Simulation summary

When Cd2Zn6SeS5Te2 (Cmm2) (+1% biaxial strain in the (001) plane) is calculated with PBE+D3, the m_e* is 0.12 m_e.
Experiment gives SiO2 (P6422) a volume of 13.23 Å³/atom (diffraction). We ran GGA-PBE on SiO2 (P6422) and found that its mean atomic volume is 14 Å3/atom.
We ran GGA-PBE on ordered In0.5Al0.5Sb (R3m) and found that its softest optical mode frequency at q = 0 (negative if unstable) is 39.81 1/cm.
We ran r²SCAN on Nb5N6 (P63/mcm) (-2% biaxial strain in the (11-20) plane) (remark: doubtful) and found that its electronic DOS in a window of about ±0.4 eV centered on the Fermi energy is 0.271 states/eV per atom and its strain energy is 17.16 meV/atom.
When Hf3Zr2CN4 (R3m) is calculated with PET-OMat-S (machine-learned potential), the ΔE_f is -1.7 eV per atom.
Experiment gives unstrained PtCoO2 (delafossite, R-3m) a = 2.823, c = 17.808 Å (hexagonal setting, powder XRD). We ran GGA-PBE on PtCoO2 (R-3m) (-0.75% biaxial strain in the (0001) plane) and found that its lattice parameter a is 2.831 Å, its c lattice constant is 17.98 Å, its crystallographic density D_x is 11.41 g/cc, its mean nearest-neighbour distance is 1.934 Å, its shortest Co–X distance (X in the first shell) is 1.908 Å and its distance from Co to its farthest first-shell neighbor is 1.908 Å.
We ran GGA-PBEsol on W6MoN7 (P-6m2) (+2% biaxial strain in the (11-20) plane) and found that its mean atomic volume is 10 Å3/atom.
We ran GGA-PBE on Y4VGa12 (Im-3m) and found that its lattice parameter a is 8.660 Å.
As measured, LaGaO3 (perovskite, Pnma) has a density of 7.208 g/cm³ (from unit-cell volume). We ran GGA-PBEsol on LaGaO3 (Imma) and found that its crystallographic density D_x is 7.279 g/cc, its mean nearest-neighbour distance is 2.055 Å, its lattice parameter a is 5.468 Å, its lattice parameter b is 7.739 Å, its c lattice constant is 5.534 Å and its smallest separation between any gallium atom and another atom is 1.974 Å.
We ran PBE+D3(BJ) on W3MoS8 (P-6m2) (at 8 GPa) and found that its mean atomic volume is 16 Å3/atom.
We ran MACE-MPA-0 (machine-learned potential) on Cu3IBr2 (P-3m1) and found that its ΔE_f is -0.1 eV per atom.
We ran GGA-PBE on ScInN2 (C2/m) (+2.4% uniaxial strain along [001], other dimensions held) (remark: doubtful) and found that its strain energy is 6.433 meV/atom.
When DyCoSi (Pnma) is calculated with GGA-PBE, the ΔE_f is -0.7 eV per atom.
When Cu2O (Pn-3m) is measured, the C11 is 116.5 GPa (pulse-echo), the C12 is 100.3 GPa (pulse-echo) and the C44 is 12.14 GPa (293 K, ultrasonic pulse echo). When Cu2O (Pn-3m) is calculated with SevenNet-l3i5 (machine-learned potential), the C11 is 105.6 GPa, the C12 is 101.6 GPa and the C44 is -5.75 GPa.
When Ba2SrZr3O9 (P-3m1) is calculated with GGA-PBE, the ΔE_f is -3.3 eV per atom.
When K3SbS4 (I-43m) is calculated with r²SCAN, the hole effective mass m_h* harmonically averaged over directions is 1.570 m_e.
When ordered Ga1.5Al0.5O3 (Cm) (-1% uniaxial strain along [010]) is calculated with GFN1-xTB (tight binding), the strain energy is 0.538 meV/atom and the uniaxial stress σ (positive in tension) is -1.547 GPa.
We ran PET-OMAD-S (machine-learned potential) on CsNaCl2 (R-3m) and found that its C44 is 13.54 GPa.
In the lab, CuGaO2 (R-3m) shows a volume of 11.32 Å³/atom (diffraction). When CuGaO2 (Cmmm) is calculated with SevenNet-l3i5 (machine-learned potential), the mean atomic volume is 13 Å3/atom.
When K2CdZnAs2 (P-6m2) is calculated with PET-OMat-S (machine-learned potential), the softest optical mode frequency at q = 0 (negative if unstable) is 39.86 1/cm.
When FePt2Ni (P4/mmm) (+2.4% uniaxial strain along [001]) is calculated with GGA-PBE, the mean atomic volume is 14 Å3/atom.
We ran r²SCAN on ScCu2InO4 (C2/m) and found that its m_e* is 0.53 m_e.
When TaHf2VC2 (Cm) is calculated with PET-OMAD-S (machine-learned potential), the ΔE_f is -0.6 eV per atom.
We ran GGA-PBE on a sheet of Sb2SeTe2 and found that its electron affinity (EA) is 4.4 eV.
When ZrWTe8 (P422) (-1% biaxial strain in the (110) plane) is calculated with GGA-PBE, the electronic DOS in a window of about ±0.2 eV centered on the Fermi energy is 0.281 states/eV per atom.
We ran rev-vdW-DF2 on OsFe3B8 (Amm2) (remark: doubtful: it includes the strain energy of another functional's geometry) and found that its ΔE_f is -0.2 eV per atom.
Measurements on PbSnO3 (Fd-3m) find a band gap of 2.8 eV (powder, UV-vis diffuse reflectance). We ran GW (G0W0@PBE) on cubic perovskite PbSnO3 (Pm-3m) and found that its theoretical lowest direct band-gap energy E_dir is 3.716 eV.
We ran PBE+D3(BJ) on W2TiReS8 (P3m1) and found that its lattice parameter a is 3.197 Å, its c lattice constant is 23.70 Å, its crystallographic density D_x is 6.795 g/cc, its mean nearest-neighbour distance is 2.403 Å, its shortest Ti–X distance (X in the first shell) is 2.389 Å and its distance from Ti to its farthest first-shell neighbor is 2.408 Å.
As measured, GaN (F-43m) has a band gap of 3.3 eV (zincblende, 0 K). We ran r²SCAN on zinc-blende GaN (F-43m) and found that its theoretical VBM–CBM gap is 2.1 eV.
When ordered Sn0.5Si0.5O2 (Pc) (+2% biaxial strain in the (001) plane) is calculated with TPSS, the theoretical lowest direct band-gap energy E_dir is 2.581 eV.
When PbBi2SnO6 (R32) (at 6 GPa) is calculated with r²SCAN, the m_e* is 0.99 m_e.
We ran HSE06@PBE on ordered Ge1.5Si1.5N4 (C2) (on the lattice of Hf3Si3N8) and found that its theoretical lowest direct band-gap energy E_dir is 3.049 eV.